First-principles data

Compound & Space group & experimental value & Method & Atomic volume [Å³/atom] \\
\hline
sillimanite (Al2SiO5) & Pnma & volume 10.37 Å³/atom (diffraction) & PBE+D4 & 10 \\